DFT results

When ordered Mg<sub>0.75</sub>Hg<sub>0.25</sub>O [P2/m] is calculated with DFT (PBEsol) (remark: doubtful: it includes the strain energy of another functional's geometry), the E<sub>f</sub> is -2.05 eV per atom.
When ordered PbS<sub>0.5</sub>Se<sub>0.25</sub>Te<sub>0.25</sub> [P2/m] (-1% biaxial strain in the (001) plane) is calculated with PET-MAD-S 1.6 (machine-learned potential), the volume is 29.2 Å^3/atom.
When Nb2O5 (P2/m) is measured, the band gap is 3.1 eV (monoclinic, powder, diffuse reflectance spectroscopy). We ran PBE+D2 on diniobium pentoxide [P2/m] and found that its calculated band gap E<sub>g</sub> is 1.75 eV.
When La<sub>2</sub>ScTiO<sub>6</sub> [P4/mmm] is calculated with DFT-LDA, the E<sub>f</sub> is -3.64 eV per atom.
When Ir<sub>4</sub>Cd [R-3m] (-0.75% biaxial strain in the (0001) plane) is calculated with DFT (PBEsol), the volume is 14.7 Å^3/atom.
We ran MACE-MPA-0 (machine-learned potential) on ordered Sb<sub>2</sub>Se<sub>0.5</sub>S<sub>0.5</sub> [Pc] (remark: without LO-TO splitting) and found that its highest phonon wavenumber at q = 0 (without LO–TO splitting) is 295 cm⁻¹.
We ran vdW-DF-cx on ordered PtS<sub>0.5</sub>Se<sub>1.5</sub> [P-1] and found that its volume is 20.6 Å^3/atom.
We ran DFT (PBEsol) on alpha-titanium aluminium carbide 312 (-3% biaxial strain in the (0001) plane, other dimensions held) (remark: doubtful: the average over energy may be far from the value at the Fermi level itself, and can even change the other way) and found that its DOS near E<sub>F</sub> (about ±0.4 eV) is 0.334 states/eV per atom.
When ordered Hf<sub>0.5</sub>Zr<sub>0.5</sub>S<sub>2</sub> [P-3m1] (-2.4% biaxial strain in the (0001) plane) is calculated with PBE+D3(BJ), the electron effective mass m* is 0.48 m₀.
Measurements on AlN (F-43m) find a static permittivity of 8.07 (film, from the ellipsometric dielectric function). We ran r2SCAN meta-GGA on AlN [F-43m] (+2% uniaxial strain along [001]) and found that its static k value is 8.1.
We ran DFT-LDA on Ca<sub>2</sub>BiTaO<sub>6</sub> [I4/m] and found that its electron effective mass m* is 0.68 m₀.
As measured, unstrained CsGa7 (R-3m) has a volume of 22.97 Å³/atom (diffraction). We ran DFT-LDA on CsGa7 [R-3m] (+1% uniaxial strain along [0001]) and found that its volume is 22.1 Å^3/atom.
We ran DFT-LDA on GeSi<sub>5</sub> [P-3m1] and found that its lowest zone-centre optic mode frequency (negative when imaginary) is 56.75 cm⁻¹.
As measured, Te (P3221) has a band gap of 0.33 eV. When trigonal Te [P3221] is calculated with r2SCAN meta-GGA, the calculated band gap E<sub>g</sub> is 0.50 eV.
We ran PET-OMAD-S (machine-learned potential) on ordered Cu<sub>2</sub>Sb<sub>0.5</sub>As<sub>0.5</sub> [P4mm] (+2% uniaxial strain along [100]) and found that its volume is 14.9 Å^3/atom.
When GeSiO4 [Cmmm] (+1% biaxial strain in the (001) plane) is calculated with mBJ, the electron effective mass m* is 0.39 m₀.
We ran PET-OMAD-S+D3(BJ) (machine-learned potential) on ordered Cd<sub>0.75</sub>Hg<sub>0.25</sub>Te [P3m1] (+0.5% biaxial strain in the (0001) plane) and found that its strain energy is 0.376 meV per atom and its average of the two in-plane principal stresses (tension taken as positive) is 0.362 GPa.
We ran HSE06 hybrid DFT on WSTe [P-6m2] (remark: doubtful: the step to a band edge, which was taken from another method's bands, may not hold here) and found that its calculated band gap E<sub>g</sub> is 0.22 eV.
We ran DFT-LDA on CsCeO<sub>2</sub> [P4/mmm] (+2% uniaxial strain along [001], other dimensions held) and found that its mean Fermi speed is 1.115 10⁵ m/s, its maximum site-projected spin moment is 0.205 Bohr magnetons, its strain energy is 1.003 meV per atom and its stress along the uniaxial loading direction (positive for tension) is 0.898 GPa.
When carborundum [P3m1] is calculated with SCAN, the DOS near E<sub>F</sub> (about ±0.4 eV) is 0.203 states/eV per atom.
When Li2TaSbO6 [P4/m] is calculated with MS2, the hole eff. mass (directional harmonic avg.) is 1.559 m₀.
We ran DFT (PBE) on TaNb2AsP2 [Cm] (+1% uniaxial strain along [100]) and found that its largest Ta–ligand distance in the first coordination shell is 2.637 Å and its average lateral strain is -0.273 %.
Measurements on W (Im-3m) find a density of 19.3 g/cm³ (cubic) and a = 3.158 Å (bcc, 298 K). When body-centered cubic wolfram is calculated with DFT (PBE), the crystallographic density D<sub>x</sub> is 18.89 g cm⁻³, the nearest-neighbor distance averaged over all atoms is 2.759 Å, the a is 3.185 Å and the mean distance between the tungsten site and the 8 closest atoms is 2.759 Å.
We ran DFT (PBEsol) on SmCo2Al3 [P6/mmm] ((0001) biaxial strain, ε∥ = +1.5%, ε⊥ = 0) (remark: doubtful: the cells may be in different spin or electronic states, so their differences needn't come from the stated change) and found that its magnetic moment per atom is 1.01 μB/atom.